Computed values

Crystal; Space group; System; Functional; Remark; Result; measured
Sc4InSnC2; P-6m2; on the lattice of Ti4InSnC2; HSE; -; calculated band gap 0.0 eV; -
PbZrO3; #148; uniaxial strain ε = +1% along [0001]; GGA-PBEsol; doubtful: it relaxed to a cell whose proportions differ from the given one's by over 8%; volume 16 Å³/atom; unstrained PbZrO3 (Pbam): volume 14.27 Å³/atom (100 K, diffraction)
CaNiO2; Pmmn; at 2 GPa; HSE; -; calculated band gap 3.5 eV; -
Pt4Ni3PdAu4In4; I4mm; -; PET-OMat-S (machine-learned potential); -; lowest optical phonon at the zone centre (negative if imaginary) 46.85 cm⁻¹; -
La4TiAsTe2; P2/m; -; LDA; doubtful: it includes the strain energy of another functional's geometry; energy of formation -0.8 eV/atom; -
Ca2CoNi3; #12; -; PBEsol+DMFT; -; calculated band gap 0.0 eV; -
TiFeCoGe; #216; -; RPA@PBEsol; doubtful: it includes the strain energy of another functional's geometry; energy of formation -0.4 eV/atom; -
NaInHfF6; #149; +1% (10-10) biaxial strain; AK13; -; hole mass (harmonic mean over directions) 2.329 m_e; -
NaCuSe; #67; -; GGA-PBEsol; -; "density 3.766 g/cm³; mean distance to the nearest neighbour 2.475 Å; lattice constant a 6.840 Å; lattice constant b 8.529 Å; lattice constant c 5.004 Å; mean distance from the Cu site to its 2 nearest neighbours 2.250 Å"; -
Ru3Ni; Cmmm; on the lattice of Fe3Ni; LDA; -; calculated band gap 0.0 eV; -
V2IrNi2Si4; #156; uniaxial strain ε = -1% along [0001]; GGA-PBEsol; -; net moment 0.2 μB/atom; -
In3Ga4Sb6As; #8; -; r²SCAN; -; energy of formation -0.2 eV/atom; -
RuIr2Co2; P-3m1; spins parallel; PBEsol+SOC; -; net moment 0.6 μB/atom; -
Ag2Te2S; #12; -; PET-OMat-S (machine-learned potential); -; bulk modulus 41 GPa; -
Nb5WMo4; #123; -; GGA-PBEsol; -; "elastic constant C33 403.7 GPa; elastic constant C44 65.71 GPa; Poisson's ratio (Hill average) 0.336; longitudinal speed of sound in a polycrystal 5.785 km/s; transverse speed of sound in a polycrystal 2.872 km/s; elastic Debye temperature 378.2 K"; -
Hf3RuCo2; #164; -; r²SCAN; doubtful: it includes the strain energy of another functional's geometry; energy of formation -0.6 eV/atom; -
Ga6P2AsSb3; #156; -1% (0001) biaxial strain; r²SCAN; -; "lattice constant a 4.086 Å; lattice constant c 20.33 Å; density 5.200 g/cm³; mean distance to the nearest neighbour 2.462 Å; shortest distance from Ga to its first shell of neighbours 2.352 Å; longest distance from Ga to its first shell of neighbours 2.657 Å"; -
RhPdNi2Ge2; #99; -; r²SCAN; -; volume 13 Å³/atom; -
Mo4Au3O12; #204; (001)-plane biaxial strain: +2%, cell clamped out of plane; r²SCAN; -; "mean distance to the nearest neighbour 2.039 Å; shortest distance from Au to its first shell of neighbours 2.352 Å; longest distance from Au to its first shell of neighbours 2.391 Å"; -
Zr3TiHf2Ge4; Amm2; -; TM; doubtful: it includes the strain energy of another functional's geometry; energy of formation -0.9 eV/atom; -
Ba2CN2Cl2; #12; -; GGA-PBEsol; -; calculated smallest direct gap 4.256 eV; -
Lu6O3N2; #12; -; GGA-PBEsol; -; density of states within about 0.4 eV of the Fermi level 0.318 states/eV per atom; -
Ta2CoIrGe2; #26; (100)-plane biaxial strain: +2.4%, cell clamped out of plane; r²SCAN; -; "mean distance to the nearest neighbour 2.509 Å; shortest distance from Ta to its first shell of neighbours 2.682 Å; longest distance from Ta to its first shell of neighbours 3.462 Å"; -
Fe2Al; #164; -; revTPSS; -; "density of states within about 0.2 eV of the Fermi level 0.486 states/eV per atom; mean Fermi velocity 4.935 10⁵ m/s; spin polarisation near the Fermi level -19.01 %; largest spin moment on one atom 2.257 μB"; -